First-principles data

Compound	Symmetry	System	experimental value	Theory	Result
GaIrO6Sr2	C2/m, monoclinic	-	-	Meep, on r²SCAN	polarization extinction ratio (PER) of the wire grid at 365 nm 4.1 dB; WGP transmittance at 365 nm 80 %
La3N6V2	I4/mmm, tetragonal	-	-	r2SCAN meta-GGA	shear modulus μ 87 GPa; Young's modulus E 222 GPa
MgPt2Ti	P4/mmm, tetragonal	-	-	r2SCAN meta-GGA	shear modulus μ 85 GPa; Young's modulus E 216 GPa
Si7Sr5	P-62m, hexagonal	-	-	r²SCAN+rVV10	magnetic moment 0.00 Bohr magnetons per atom
YbVO3	Pnma	-	volume = 10.99 Å³/atom (diffraction)	r2SCAN meta-GGA	cell volume per atom 10.9 A^3/atom
BeCdGe2P4	I-4, tetragonal	-	-	HSE06 hybrid DFT	phonon thermal conductivity in the direction of highest conductivity at 300 K from HSE06 Boltzmann transport calculations 22.88 W/mK
CuFSeSr	P4/nmm, tetragonal	-	-	r2SCAN meta-GGA	bulk elastic modulus 66 GPa
CdInPSe	Pmn2_1, orthorhombic	temperature: 300	-	HSE06 hybrid DFT	phonon thermal conductivity in the direction of highest conductivity at 300 K from HSE06 Boltzmann transport calculations 10.81 W/mK; isotopically pure mean κL at 300 K (HSE06, BTE) 9.34 W/mK; relative contribution of four-phonon processes to the scattering of heat-carrying modes at 300 K, from the Boltzmann transport equation with HSE06 17.0 %; phonon mean free path at which the normalized cumulative κL reaches 0.5 (BTE with HSE06, T = 300 K) 240.9 nm; BTE-calculated a-axis lattice thermal conductivity κL at T = 300 K at the HSE06 level 10.81 W/mK; BTE-calculated LTC along the b axis at 300 K using HSE06 7.65 W/mK